Compound	Space group	Case	observed	Theory	Remark	Result
Ga2AlPAs2	P3m1	-	-	r²SCAN+D3(BJ)-ATM	without LO-TO splitting	top optical phonon 437 cm⁻¹
KLuS2	R-3m	at 0.5 GPa	-	DFT (PBE)	-	hole mass (harmonic mean over directions) 0.508 m_e
ordered Ge0.125Si0.875C	P3m1	+2% uniaxial strain along [0001], other dimensions held	-	PBE0@PBE	-	calculated band gap 3.43 eV
Ti5NbN6	P-3m1	-	-	GFN1-xTB (tight binding)	-	bulk modulus 236 GPa
WCrO6	P21	+5.4% shear strain between [001] and [100]	-	DFT (PBE)	-	calculated band gap 1.18 eV
Li8HfO6	R-3	+2% biaxial strain in the (0001) plane	-	DFT (PBE)	-	volume 9.2 Å³ per atom
PbLaFeTiO6	F-43m	-	-	r2SCAN meta-GGA	-	calculated band gap 0.95 eV
Ba2TiSnO6	Fm-3m	+1.2% biaxial strain in the (001) plane	-	rigid-ion Morse (force field)	-	energy relative to the unstrained cell 2.798 meV/atom; mean in-plane stress, positive in tension 2.735 GPa
ZnSnS2	R-3m	-	-	PET-OMat-S (machine-learned potential)	-	shear modulus (Hill average) 15.46 GPa; Young's modulus (Hill average) 43.00 GPa; elastic constant C11 82.63 GPa; elastic constant C12 58.27 GPa; elastic constant C13 51.23 GPa; elastic constant C33 107.0 GPa
Ba2ZrPbO6	P4/mmm	-	-	MACE-MPA-0+D3(BJ) (machine-learned potential)	-	elastic constant C44 61.93 GPa; Poisson's ratio (Hill average) 0.272; longitudinal speed of sound in a polycrystal 5.637 km/s; transverse speed of sound in a polycrystal 3.154 km/s; elastic Debye temperature 418.1 K
V2HfSi	Fm-3m	-	-	MACE-MPA-0 (machine-learned potential)	-	volume 14.9 Å³ per atom
ScCu2InO4	P-3m1	+2% biaxial strain in the (0001) plane	-	GW (G0W0@PBE)	-	calculated band gap 1.79 eV
KCaZrTaO6	F-43m	at 8 GPa	-	r2SCAN meta-GGA	-	lattice constant a 8.012 Å; density 5.777 g/cm³; mean distance to the nearest neighbour 2.143 Å; shortest distance from Ca to its first shell of neighbours 2.833 Å; longest distance from Ca to its first shell of neighbours 2.833 Å; change in volume -3.889 %
InScNAs	P3m1	-	-	PET-OMAD-S (machine-learned potential)	-	energy of formation -0.62 eV per atom
Nb5C6	P63/mcm	-	-	DFT-LDA	-	density 6.997 g/cm³; mean distance to the nearest neighbour 2.184 Å; lattice constant a 5.441 Å; lattice constant c 9.936 Å; mean distance from the C site to its 5 nearest neighbours 2.188 Å
PtNiGe2	Pmn21	-0.5% biaxial strain in the (001) plane	-	DFT (PBEsol)	-	volume 14.7 Å³ per atom
rock-salt SnP	Fm-3m	-	-	DFT-LDA	doubtful: it includes the strain energy of another functional's geometry	energy relative to the I4mm structure -2.79 meV/atom
Mn3Si	Pm-3m	-	Mn3Si (Fm-3m): formation enthalpy = -103 kJ/mol (298 K)	DFT (PBEsol)	-	energy of formation -0.26 eV per atom
FeI3O9	P63	-	ordered moment = 4.08 μB (for Fe, 1.6 K, neutron powder diffraction)	r2SCAN meta-GGA	-	largest spin moment on one atom 4.140 μB
Mn3Fe3Sn2	P-6m2	-	-	DFT (PBEsol)	-	density of states within about 0.2 eV of the Fermi level 0.788 states/eV per atom; spin polarisation near the Fermi level 27.79 %; largest spin moment on one atom 1.869 μB
MgCd2HgSe4	Pmm2	-1.5% uniaxial strain along [010]	-	DFT (PBE)	-	mean electron mass 0.06 electron masses
AgAl3	C2/m	started as C2/m	-	DFT (PBE)	-	density 4.668 g/cm³; mean distance to the nearest neighbour 2.841 Å; lattice constant a 18.86 Å; lattice constant b 2.882 Å; lattice constant c 4.959 Å; β of the conventional cell 94.77 °
InGaMgO4	R3m	-	-	r²SCAN+rVV10	-	calculated smallest direct gap 2.800 eV
Mg3Sb2	P-3m1	-	-	r2SCAN meta-GGA	-	lowest optical phonon at the zone centre (negative if imaginary) 77.56 cm⁻¹